Simulation summary

According to GGA-PBE, Li₂MnSb (Fm-3m) has a ΔH_f of -0.1 eV per atom.
According to derived from G0W0 with the Wannier-Mott model (from r²SCAN), BaSe (Cmcm) has a theoretical distance of the optical gap E_opt from 3.1 eV of 0.03 eV.
At the r²SCAN+rVV10 level, TlAg₂AlS₄ (I-4) shows a G of 14 GPa and an E of 40 GPa.
According to r²SCAN+D4, HP₂O₂F₃ (P-1) has a ΔH_f of -2.0 eV per atom.
At the r²SCAN+U level, spinel CaCr₂O₄ shows a volume per atom of 12 Å³/atom. In the lab, CaCr2O4 (Pmmn) shows a volume of 11.79 Å³/atom (diffraction).
At the diffusion Monte Carlo on cohesion (with LDA's fixed nodes, against r²SCAN+rVV10) level, CsClF2 (I4/mcm) shows a DMC correction to E_coh of -0.17 eV per atom.
According to r²SCAN, Sr4CuO5 (Cmcm) has a theoretical direct band gap of 1.24 eV.
At the r²SCAN+rVV10 level, CaAl₂Si₂ (P-3m1) shows a ΔH_f of -0.4 eV per atom.
At the r²SCAN level, KSrNbTcO₆ (P4mm) shows a volume per atom of 13 Å³/atom.
According to r²SCAN, Sr₅Cu₂F₁₂ (C2/m) has a lowest direct bandgap of the r²SCAN bands used as model input of 1.69 eV.
According to HSE, NbSiS2Br6 (P-1) has a theoretical direct band gap of 2.60 eV.
At the r²SCAN level, Sc4Rh7Si6 (I4/mmm) shows a ΔH_f of -1.0 eV per atom.
At the r²SCAN level, L12 NbRu3 (Pm-3m) shows a volume per atom of 15 Å³/atom.
At the r²SCAN+rVV10 level, InTeF₇ (P1) shows a mass per unit volume of 5.11 g/cm3, an energy relative to competing phases of 81 meV/atom and an E_coh of 3.71 eV per atom.
According to r²SCAN, K6LaSb3 (C2/m) has a magnetization M of 0.0 μ_B/atom.
At the HSE level, Na2CaHfH8 (I-4) shows a theoretical VBM–CBM gap of 3.5 eV.
According to GGA-PBE, CsKSe (P4/nmm) has a mass per unit volume of 3.11 g/cm3, an energy relative to competing phases of 13 meV/atom and an E_coh of 2.49 eV per atom.
According to r²SCAN, V(HF₂)F₂ (C2/m) has a ΔH_f of -2.7 eV per atom.
At the r²SCAN level, LiZn₂InTe₄ (I-42m) shows a mass per unit volume of 5.16 g/cm3, an energy relative to competing phases of 9 meV/atom and an E_coh of 2.67 eV per atom.
According to r²SCAN+rVV10, KAgCl₂ (I4₁/amd) has a mass per unit volume of 3.56 g/cm3, an energy relative to competing phases of 29 meV/atom and an E_coh of 3.13 eV per atom.
At the PBE0 level, antifluorite K2ReCl6 (Fm-3m) shows a DFT-PBE0 energy gap E_g of 3.49 eV.
At the r²SCAN+rVV10 level, Cs₂Mn₄SnAs₂ (I4/mmm) shows a magnetization M of 0.0 μ_B/atom.
According to HSE06+D3, BiInS₃ (Pnma) has a ΔH_f of -0.6 eV per atom.
According to r²SCAN, K₃VO₄ (P-1) has a magnetization M of 0.0 μ_B/atom.